Calculated properties

| Crystal | Symmetry | System | Theory | Remark | Result | experiment |
|---|---|---|---|---|---|---|
| Ag₃Cu₃Sn₂ | Pm | (001) plane strained biaxially by -3%, remaining dimensions unchanged | PBE+D3(BJ) | - | density of states N(E) averaged over approximately E_F ± 0.2 eV 0.237 states/eV per atom | - |
| CdGeAs4P2 | P-6m2 | at 6 GPa | PBE+D3(BJ) | - | density of states N(E) averaged over approximately E_F ± 0.2 eV 0.294 states/eV per atom | - |
| LaZn₂ | Imma | under an applied pressure of 6 GPa | DFT (PBEsol) | - | density of states N(E) averaged over approximately E_F ± 0.2 eV 0.606 states/eV per atom | - |
| TaWMoC₃ | R3 | - | DFT (PBE) | - | density of states N(E) averaged over approximately E_F ± 0.2 eV 0.441 states/eV per atom | - |
| NbCrSe2 | P-6m2 | +1% biaxial strain in the (10-10) plane | RPBE | not the ground state | density of states N(E) averaged over approximately E_F ± 0.2 eV 0.397 states/eV per atom; ⟨v_F⟩ 3.394 10⁵ m/s; spin polarization near E_F 37.03 %; maximum site-projected spin moment 3.733 μ_B | - |
| Ba₂TiRuO₆ | Amm2 | - | r2SCAN meta-GGA | - | density of states N(E) averaged over approximately E_F ± 0.2 eV 0.145 states/eV per atom; spin polarization near E_F -84.36 % | - |
| InGaTe3 | C2/m | - | DFT (PBEsol) | doubtful | density of states N(E) averaged over approximately E_F ± 0.2 eV 0.200 states/eV per atom | - |
| nickel (Ni) | - | - | DFT (PBE) | - | density of states N(E) averaged over approximately E_F ± 0.2 eV 1.694 states/eV per atom; ⟨v_F⟩ 2.830 10⁵ m/s; spin polarization near E_F -79.66 %; maximum site-projected spin moment 0.688 μ_B | ordered moment 0.6 μB (for Ni, reduced to saturation at 0 K) |
| InSn₄ | Ccce | - | vdW-DF-C09 | - | density of states N(E) averaged over approximately E_F ± 0.2 eV 0.528 states/eV per atom | - |
| Ag | Fm-3m | at 9 GPa | PW91 | - | density of states N(E) averaged over approximately E_F ± 0.2 eV 0.246 states/eV per atom; ⟨v_F⟩ 14.82 10⁵ m/s | - |
| CoNiO₂ | R3̄m | - | DFT (PBE) | - | density of states N(E) averaged over approximately E_F ± 0.2 eV 0.582 states/eV per atom; ⟨v_F⟩ 1.476 10⁵ m/s; spin polarization near E_F -99.93 %; maximum site-projected spin moment 2.339 μ_B | - |
| cubic Heusler Mn₃Ga | - | - | vdW-DF-C09 | not the ground state | density of states N(E) averaged over approximately E_F ± 0.2 eV 1.422 states/eV per atom; ⟨v_F⟩ 1.561 10⁵ m/s; spin polarization near E_F 33.90 %; maximum site-projected spin moment 1.171 μ_B | Mn3Ga (I4/mmm): ordered moment 2 μB (powder, for Mn, neutron diffraction) |